First-principles data

PBE+D3(BJ) run on trigonal Cl1 N1 Zn2 (P3m1), isolated sheet, 1-layer finished: formation enthalpy = -0.24 eV per atom
GGA-PBE run on tetragonal Cu2 S4 Sn1 Zn1 (I4̄2m), Bi_Sn center, 1/4 substitution finished: computed HOMO-LUMO gap = 0.000 eV
PET-OMat-S (machine-learned potential) run on monoclinic Nb1 S3 Se1 Sn1 (Pm), isolated sheet, 2 layers thick (remark: doubtful: it includes the strain energy of another functional's geometry) finished: cleavage energy E_cl = -0.10 J/m2
BLYP run on (112̄0) rhombohedral Bi1 Ni2 Sb1 Y2 surface (R3m), slab thickness = 9.1 Å finished: valence band maximum below the vacuum level = 2.96 eV
PET-MAD-S 1.6 (machine-learned potential) run on trigonal Pt2 Rh1 (P3̄m1), V_Rh[0] center, +1.5% biaxial strain in the (0001) plane (cubic {111}), 27-atom supercell, Rh-rich conditions finished: formation energy E_f = 1.45 eV
GGA-PBE run on rhombohedral Mg1 O2 Zn1 (R3̄m), V_Mg[0] center, in-plane biaxial strain of -1.6%, (0001) orientation (pseudocubic {111}), 28-atom simulation cell (remark: doubtful: the moment doesn't fit the electron count, so bands are partly filled on this k-mesh) finished: total magnetization of the cell = 1.083 μ_B, maximum local spin moment = 0.099 μ_B
GGA-PBEsol run on (1 0 0) tetragonal C1 Mo2 N1 Ti2 surface (I4̄m2), slab thickness = 8.4 Å finished: electronic density of states near the Fermi level (within about 0.2 eV) = 0.734 states/eV per atom
SCAN run on In2AlGaS6 (P1) (remark: doubtful: it includes the strain energy of another functional's geometry) finished: mixing enthalpy with respect to Cc InGaS₃ and Cc InAlS₃ = 0.478 meV atom⁻¹
GGA-PBE run on Hg2ZnS2Se (P3m1), (11-20) surface, 8.3 Å film finished: mean distance to the closest neighbouring atom = 2.451 Å, height difference between the highest and lowest nuclei in the film = 7.141 Å, minimum nearest-neighbour distance = 2.316 Å
LDA run on rhombohedral Bi1 Sb1 Sn1 Te4 (R3m), isolated sheet, 2 layers thick finished: CBM depth below vacuum = 4.55 eV
HSE06@PBE run on Hf3ZrS5Se3 (Pm) finished: computed energy gap = 1.46 eV
r²SCAN run on MoSi2-type Hf₂Cu, Pt_Cu center, biaxial ε_∥ = -0.8% on (001), doping level 1/9 finished: substitution energy E_sub = -2.00 eV
GGA-PBEsol run on (112̄0) rhombohedral As3 Ga5 P2 surface (R3m), slab thickness = 5.9 Å finished: CBM depth below vacuum = 4.95 eV
LDA run on Pb2SSe (R-3m) (remark: doubtful: the gap is so narrow that the bands may be crossed or inverted) finished: computed smallest valence-to-conduction band gap at the same k-point = 0.117 eV; vs measured: PbS0.5Se0.5 (alloy, Fm-3m): band gap = 0.33 eV (300 K)
vdW-DF-C09 run on monoclinic Al4 As2 P1 Sb1 (Pm), V_P[0] center, 32-site supercell (remark: doubtful: the moment doesn't fit the electron count, so bands are partly filled on this k-mesh) finished: computed HOMO-LUMO gap = 0.000 eV
GGA-PBEsol run on Sn2PbSi (P21/m), (010) surface, 4.4 Å film finished: work function φ = 4.12 eV
TPSS run on monoclinic Hf2 O14 Sn1 Ti1 Y4 (C2/m) finished: hole effective mass m_h* harmonically averaged over directions = 1.093 m0, mixing enthalpy with respect to R3̄m Y₄Ti₃SnO₁₄ and R3̄m Y₄Hf₃SnO₁₄ = 1.419 meV atom⁻¹
HSE06@PBE run on MgCdGa4O8 (F-43m) finished: computed energy gap = 3.88 eV
rev-vdW-DF2 run on hexagonal Se2 Ta1 (P6₃/mmc) (remark: doubtful) finished: electronic density of states near the Fermi level (within about 0.4 eV) = 0.655 states/eV per atom
GGA-PBEsol run on tetragonal Ge1 Hf2 O8 Si1 (I4̄) finished: a-axis lattice constant = 4.788 Å, unit-cell edge length c = 10.44 Å
revPBE run on S1 Te3 Ti2, isolated sheet finished: work function φ = 4.76 eV
PBE+D3(BJ) run on monoclinic S4 Sn1 Ta1 (P2/m), isolated sheet, 1-layer finished: electronic density of states near the Fermi level (within about 0.2 eV) = 0.415 states/eV per atom
LDA run on monoclinic Bi1 Br2 Sb1 Se2 (P2₁/m), As_Se center (next to 3 Sb), 1/8 substitution (remark: doubtful: it includes the strain energy of another functional's geometry) finished: substitution energy E_sub = 1.43 eV
GGA-PBEsol run on GaAlNAs (P3m1), (11-20) surface, 7.1 Å film finished: valence band maximum below the vacuum level = 5.01 eV